Simulation summary

Q: What does DFT (r2SCAN) give for Li2BaSiTe4 (I-42m)?
A: The cell volume per atom is 32.0 Å³ per atom.

Q: What does DFT (r2SCAN) give for KYSiS4 (P21)?
A: The net spin moment is 0.00 μB per atom.

Experiment gives Rb2CuTaSe4 (Fddd) a volume of 31.01 Å³/atom (diffraction).
Task: estimate the r²SCAN+rVV10 result for Rb2CuTaSe4 (Fddd).
Answer: cell volume per atom 30.2 Å³ per atom

Task: estimate the DFT (PBEsol) result for ScNi2Si2 (I4/mmm, tetragonal).
Answer: resistivity of a square wire of width 8 nm at 300 K 17.3 μΩ-cm

Task: estimate the DFT (r2SCAN) result for KLiZnO2 (C2/m, monoclinic).
Answer: calculated electronic band gap 2.48 eV

Task: estimate the r²SCAN+rVV10 result for K3Pt2H8 (P4/mmm, tetragonal).
Answer: net spin moment 0.00 μB per atom

Task: estimate the Boltzmann equation in PET-MAD, on a structure that the potential relaxed and DFT didn't result for Sr2BiVO6 (Cmc2_1, orthorhombic) (temperature: 300).
Answer: mean phonon thermal conductivity κ_ph at 300 K from the Peierls-Boltzmann equation with a learned interatomic potential 1.91 W/mK, highest principal lattice thermal conductivity at 300 K from the Peierls–Boltzmann equation with a machine-learned force field 3.21 W/mK, min. principal κ_L (300 K, BTE, MLIP) 0.97 W/mK, ratio of maximum to minimum directional lattice thermal conductivity at 300 K from the Boltzmann transport equation with a machine learning interatomic potential 3.30, orientation-averaged phonon thermal conductivity at 300 K excluding phonon-isotope scattering (BTE with MLIP force constants) 1.91 W/mK and mean ratio of phonon linewidth to phonon frequency at 300 K from the Boltzmann equation with MLIP force constants 3.1 %

Task: estimate the hybrid DFT (HSE06) result for Sr2BiSbO6 (P2_1/c, monoclinic).
Answer: cell volume per atom 14.6 Å³ per atom

Task: estimate the a learned potential result for NaN5 (Amm2).
Answer: energy of the lowest competing structure from a structure search relative to this crystal (both relaxed with an MLIP only) -222 meV per atom

Task: estimate the r²SCAN+rVV10 result for tungsten trisulfide (P2_1/m, monoclinic).
Answer: net spin moment 0.00 μB per atom

Q: What does a learned potential, harmonic, on a structure that the potential relaxed and DFT didn't give for LiPdCu4 (Cmmm, orthorhombic)?
A: The minimum optical mode frequency at Γ from a machine-learning force field (MLFF, imaginary modes negative) is 132 cm-1, the highest zone-centre mode wavenumber from an ML force field neglecting LO/TO splitting is 420 cm-1, the lowest phonon frequency at cell-doubling wavevectors from a machine-learning potential (negative if imaginary) is 79 cm-1, the most negative phonon frequency (MLIP, 0 if no imaginary modes) is 0 cm-1, the maximum phonon frequency (machine-learning potential) is 431 cm-1 and the first moment of the normalised phonon DOS from a machine-learned potential is 197 cm-1.

Q: What does DFT (r2SCAN) give for PdGeS (P2_13, cubic)?
A: The calculated direct band gap is 0.89 eV.

Task: estimate the r²SCAN+rVV10 result for K3SbSeS3 (R3c, rhombohedral).
Answer: net spin moment 0.00 μB per atom

Q: What does r²SCAN+rVV10 give for Sc2InC (P63/mmc)?
A: The formation enthalpy is -0.69 eV/atom.

Task: estimate the a learned potential, quasi-harmonic to first order, on a structure that the potential relaxed and DFT didn't result for Tb2RuIn (Fm-3m, cubic).
Answer: direction-averaged linear CTE at 300 K (MLIP) 10.6 ppm/°C, average linear CTE (300–1000 K, MLIP) 10.7 ppm/°C, Grüneisen parameter γ at 300 K (MLIP) 1.61, thermal pressure coefficient at 300 K from a machine-learning potential 2.89 MPa/K, α_a(300 K) from a machine-learned interatomic potential 10.6 ppm/°C and linear thermal expansion coefficient along the b axis at 300 K from a machine-learned potential 10.6 ppm/°C

Task: estimate the DFT (r2SCAN) result for WTeO6 (R-3, rhombohedral).
Answer: mass density 6.95 g/cc, E_hull (compound itself excluded from the hull) 22 meV per atom and cohesion energy 5.01 eV/atom